{"compound": "SrGaAlO₄", "space_group": "P2₁, no. 4", "method": "DFT-r2SCAN", "cell volume per atom [Å3/atom]": 14.1}
{"compound": "ZnNi₄O₅", "space_group": "I4/m, no. 87", "method": "DFT-r2SCAN", "cell volume per atom [Å3/atom]": 9.2}
{"compound": "Li₂Br₃O₂(ClO₂)", "space_group": "P1̄, no. 2", "method": "r²SCAN+rVV10", "cell volume per atom [Å3/atom]": 17.8}
{"compound": "Cu₂TeSe", "space_group": "P4mm, no. 99", "method": "DFT-PBEsol", "cell volume per atom [Å3/atom]": 19.7}
{"compound": "Hg₂Mo₃Te₃", "space_group": "Cmcm, no. 63", "method": "r²SCAN+rVV10", "cell volume per atom [Å3/atom]": 27.1}
{"compound": "Ti2CSb2", "space_group": "I4/mmm", "method": "r²SCAN+rVV10", "cell volume per atom [Å3/atom]": 21.8}
{"compound": "YMgInTe₃", "space_group": "R3m, no. 160", "method": "DFT-PBE", "cell volume per atom [Å3/atom]": 34.7}
{"compound": "YOs₄P₁₂", "space_group": "Im3̄, no. 204", "method": "DFT-r2SCAN", "cell volume per atom [Å3/atom]": 15.5}
{"compound": "Li₃Sc₃AlGe₂", "space_group": "P6̄2m, no. 189", "method": "DFT-r2SCAN", "cell volume per atom [Å3/atom]": 18.1}
{"compound": "Cd₂SbBF₄", "space_group": "P2₁2₁2₁, no. 19", "method": "r²SCAN+rVV10", "cell volume per atom [Å3/atom]": 20.6}
{"compound": "Ca₄NCl₅", "space_group": "C2/m, no. 12", "method": "DFT-r2SCAN", "cell volume per atom [Å3/atom]": 23.9}
{"compound": "thallium iodate (TlIO₃)", "space_group": "R3m, no. 160", "method": "r²SCAN+rVV10", "cell volume per atom [Å3/atom]": 17.8}
{"compound": "LaNiPO", "space_group": "P4/nmm", "lab value": "volume = 16.58 Å³/atom (296 K, diffraction)", "method": "DFT-r2SCAN", "cell volume per atom [Å3/atom]": 16.6}
{"compound": "CuHgAlBr6", "space_group": "C2", "method": "r²SCAN+D4", "cell volume per atom [Å3/atom]": 30.5}
{"compound": "Na2Ni2GeSi", "space_group": "P4mm", "method": "DFT-PBEsol", "cell volume per atom [Å3/atom]": 17.8}
{"compound": "germanium(II) sulfide (GeS)", "space_group": "P6₃mc, no. 186", "lab value": "GeS (Pnma): volume = 20.48 Å³/atom (diffraction)", "method": "DFT-r2SCAN", "cell volume per atom [Å3/atom]": 29.2}
{"compound": "Li₂MgIn", "space_group": "F4̄3m, no. 216", "method": "DFT-r2SCAN", "cell volume per atom [Å3/atom]": 19.6}
{"compound": "SrSnGeSe₃S", "space_group": "Ama2, no. 40", "method": "r²SCAN+rVV10", "cell volume per atom [Å3/atom]": 26.8}
{"compound": "LiSnSb", "space_group": "R3m, no. 160", "method": "DFT-r2SCAN", "cell volume per atom [Å3/atom]": 26.8}
{"compound": "yellow mercury diiodide", "space_group": "Cmc2₁, no. 36", "lab value": "volume = 40.75 Å³/atom (diffraction)", "method": "HSE06+D3", "cell volume per atom [Å3/atom]": 37.4}
{"compound": "RaSrSb", "space_group": "Pnma", "method": "r²SCAN+rVV10", "cell volume per atom [Å3/atom]": 41.6}
{"compound": "dicesium sulfide (Cs₂S)", "space_group": "Fm3̄m, no. 225", "lab value": "Cs2S (Pnma): volume = 39.93 Å³/atom (diffraction)", "method": "r²SCAN+rVV10", "cell volume per atom [Å3/atom]": 43.8}
{"compound": "β-lithium metagallate", "lab value": "volume = 10.75 Å³/atom (diffraction)", "method": "DFT-r2SCAN", "cell volume per atom [Å3/atom]": 10.7}
{"compound": "SrOs₂P₂", "space_group": "I4/mmm, no. 139", "method": "DFT-r2SCAN", "cell volume per atom [Å3/atom]": 18.7}
{"compound": "RbTe₄", "space_group": "P2₁/c, no. 14", "method": "r²SCAN+rVV10", "cell volume per atom [Å3/atom]": 39.8}
{"compound": "caesium perrhenate (CsReO₄)", "space_group": "I4₁/a, no. 88", "method": "DFT-r2SCAN", "cell volume per atom [Å3/atom]": 21.4}
{"compound": "BaSrCaMoO₆", "space_group": "F4̄3m, no. 216", "method": "DFT-HSE06", "cell volume per atom [Å3/atom]": 14.3}
{"compound": "Th₂PaGe₂", "space_group": "P4/mbm, no. 127", "method": "DFT-r2SCAN", "cell volume per atom [Å3/atom]": 25.4}
{"compound": "KBa3Ge4", "space_group": "P2/m", "method": "DFT-r2SCAN", "cell volume per atom [Å3/atom]": 32.8}
{"compound": "LaLuAl₂O₆", "space_group": "P2₁/m, no. 11", "method": "DFT-r2SCAN", "cell volume per atom [Å3/atom]": 10.5}
{"compound": "Sn₄As₃I", "space_group": "R3̄m, no. 166", "method": "r²SCAN+rVV10", "cell volume per atom [Å3/atom]": 26.7}
{"compound": "Ba2MgF6", "space_group": "I4/mmm", "method": "r²SCAN+rVV10", "cell volume per atom [Å3/atom]": 14.5}